{"formula": "Zr7O8N4", "sg": "P1", "xc": "DFT-r2SCAN", "E_form [eV per atom]": -3.02}
{"formula": "BaNp(PO4)2", "sg": "C2/c", "xc": "DFT-r2SCAN", "E_form [eV per atom]": -3.07}
{"formula": "Ba2NiTe4O10Cl2", "sg": "P-1", "xc": "r2SCAN+U", "E_form [eV per atom]": -1.76}
{"formula": "GaSr3P3", "sg": "Cmce", "xc": "r2SCAN+rVV10", "E_form [eV per atom]": -1.20}
{"formula": "alpha-trimanganese tetroxide", "experimental value": "formation enthalpy -1387 kJ/mol (298 K)", "xc": "r2SCAN+U", "E_form [eV per atom]": -2.06}
{"formula": "rhombohedral double perovskite BiBa2SbO6", "xc": "DFT-r2SCAN", "E_form [eV per atom]": -2.24}
{"formula": "In2AgSbTe2", "sg": "I-4m2", "xc": "r2SCAN+rVV10", "E_form [eV per atom]": -0.28}
{"formula": "W3Te4Se2", "sg": "P-6m2", "xc": "r2SCAN+rVV10", "E_form [eV per atom]": -0.22}
{"formula": "K2ZrF6 (potassium zirconium fluoride)", "sg": "C2/c", "xc": "DFT-r2SCAN", "E_form [eV per atom]": -3.70}
{"formula": "Tl2MnF5·H2O", "sg": "Cmcm", "xc": "r2SCAN+U+rVV10", "E_form [eV per atom]": -2.06}
{"formula": "Ca2Nb2O7 (calcium pyroniobate)", "sg": "C2/m", "experimental value": "Ca2Nb2O7 (P21): formation enthalpy -3346 kJ/mol, or -3.153 eV/atom (298.15 K)", "xc": "DFT-r2SCAN", "E_form [eV per atom]": -3.17}
{"formula": "Fe4CaRbAs4", "sg": "P4/mmm", "xc": "DFT-r2SCAN", "E_form [eV per atom]": -0.47}
{"formula": "AlVO4 (aluminum orthovanadate)", "sg": "C2221", "xc": "DFT-r2SCAN", "E_form [eV per atom]": -2.82}
{"formula": "ordered Ba0.5Ca0.5O", "sg": "Pnma", "xc": "DFT-r2SCAN", "E_form [eV per atom]": -2.93}
{"formula": "Zn3YAs3", "sg": "P63/mmc", "xc": "DFT-r2SCAN", "E_form [eV per atom]": -0.68}
{"formula": "Ga2SrAs2", "sg": "P2/m", "xc": "DFT-r2SCAN", "E_form [eV per atom]": -0.79}